DFT results

Task: estimate the PET-OMAD-S (machine-learned potential) result for Sc2YLa3Se3S3 in Cm.
Answer: volume 22.6 Å³ per atom

Task: estimate the optB88-vdW result for Cu2O in Pn-3m (+1.5% uniaxial strain along [111]).
Answer: volume 13.3 Å³ per atom
Experimentally, unstrained Cu2O (Pn-3m) has a volume of 12.96 Å³/atom (diffraction).

Task: estimate the DFT-r2SCAN result for Mo5Ta in Cmmm (under biaxial strain of +1% in the (001) plane).
Answer: volume 16.1 Å³ per atom

Q: What does N12 give for Hf2CuGe in P4/mmm?
A: The volume is 16.8 Å³ per atom.

Q: What does PET-OMat-S (machine-learned potential) give for AlBAs2 in P-4m2 (uniaxially strained by +0.8% along [001])?
A: The volume is 18.6 Å³ per atom.

Task: estimate the DFT-r2SCAN result for YGa2 in P6/mmm.
Answer: volume 20.8 Å³ per atom
Experiment gives YGa2 (P6/mmm) a volume of 21.10 Å³/atom (diffraction).

Task: estimate the optB86b-vdW result for Sc4P3Se in I4/mmm.
Answer: volume 18.8 Å³ per atom

Task: estimate the DFT-PBEsol result for Rh3Sc2Ge in R-3m.
Answer: volume 15.9 Å³ per atom

Task: estimate the rev-vdW-DF2 result for CdPt3 in Cmmm.
Answer: volume 16.1 Å³ per atom

Q: What does HSE12+SOC give for Ga5PAsSb3 in R3m?
A: The volume is 25.8 Å³ per atom.

Q: What does GFN1-xTB (tight binding) give for SnSiGe2 in P3m1?
A: The volume is 25.5 Å³ per atom.

Q: What does DFT-PBEsol give for AlCdSbS in R3m?
A: The volume is 26.8 Å³ per atom.